| crystal | space group | method | remark | maximum zone-center phonon frequency (no LO-TO splitting) [cm⁻¹] | measured |
|---|---|---|---|---|---|
| fergusonite LaNbO4 | C2/c, #15 | r2SCAN | without LO-TO splitting | 802 | highest zone-centre phonon = 803 cm⁻¹ (at room temperature, by Raman spectroscopy, on a polycrystal) |
| E-type Gd2Si2O7 | Pnma, #62 | r2SCAN | without LO-TO splitting | 1040 | - |
| Ca6HfO8 | Fm-3m | HSE06 | without LO-TO splitting | 625 | - |
| YScO3 | Pnma | HSE06 | without LO-TO splitting | 673 | - |
| Ca2LaGa3ZrSi2O14 | C2, #5 | HSE06 | without LO-TO splitting | 989 | - |
| strontium iridium oxide (SrIr2O6) | P-31m, #162 | r2SCAN | without LO-TO splitting | 671 | - |
| tungsten oxide (W2O7) | I-4, #82 | r2SCAN | without LO-TO splitting | 1611 | - |
| Mg10Cd4SnTe16 | Imm2 | r2SCAN+rVV10 | without LO-TO splitting | 292 | - |
| NdAsO3 | Pnma, #62 | r2SCAN | without LO-TO splitting | 708 | - |
| pyrochlore Lu2Ge2O7 | Fd-3m | HSE06 | without LO-TO splitting | 790 | - |
| barium niobium oxide (BaNb2O6) | Pbam, #55 | r2SCANh | without LO-TO splitting | 854 | - |
| Ba2YAgO3Te | P-421m | r2SCAN | without LO-TO splitting | 622 | - |